{"compound": "C11b niobium disilicide", "space_group": "I4/mmm", "method": "GGA-PBEsol", "mean atomic volume [A^3/atom]": 14.5, "measured": "NbSi2 (P6222): volume 14.60 Å³/atom (diffraction)"}